crystal, space group, system, functional, remark, result, experiment
eta-AuSn4, Ccce, -, AM05, -, heat of formation -0.1 eV atom⁻¹, AuSn4 (phase not stated): formation enthalpy -9.25 kcal/mol (298.15 K)
BiSbTeSe2, R3m, -, revPBE+D3, -, ε_s 82, "BiSbTeSe2 (alloy, R-3m): static permittivity 200 (in the basal plane, Drude-Lorentz fit of far-infrared reflectivity)"
Na2Ti2As2O, I4/mmm, -, AM05, -, Ti spin moment 0.00 Bohr magnetons, -
cesium copper sulfide CsCuS6, P-1, lattice parameters and atomic positions from r2SCAN+rVV10, CAM-B3LYP, -, calculated smallest direct gap 4.89 eV, band gap 2.2 eV
Rb2CuCl4, Cmce, -, HSE06+D3, -, calculated smallest direct gap 3.19 eV, -
manganese bismuth telluride, R-3m, -, BLYP, it relaxed far from the starting structure, heat of formation -0.2 eV atom⁻¹, -
intermetallic YGa, Cmcm, -, revTPSS, -, magnetization M 0.0 μ_B/atom, -
Tl2TeBr6, P4/mnc, lattice parameters and atomic positions from r2SCAN+rVV10, evGW0, -, calculated smallest direct gap 3.61 eV, optical gap 2.06 eV (optical)
intermetallic LuAu2, I4/mmm, -, rev-vdW-DF2, -, a-axis lattice constant 3.651 angstrom; c lattice constant 8.917 angstrom, "a = 3.623, c = 8.875 Å (MoSi2 type)"
KFeO2, Pbca, -, revPBE+D3, -, average volume per atom 16 Å³/atom, volume 15.55 Å³/atom (diffraction)
eitelite Na2Mg(CO3)2, -, -, r2SCANh, -, compression modulus 77 GPa, "bulk modulus 68.6 GPa (single crystal, synchrotron single-crystal XRD in a diamond-anvil cell)"
titanium germanide Ti5Ge3, P63/mcm, -, vdW-DF3-opt2, -, heat of formation -0.7 eV atom⁻¹, "formation enthalpy -558.4 kJ/mol (powder, 298 K, Knudsen effusion mass spectrometry)"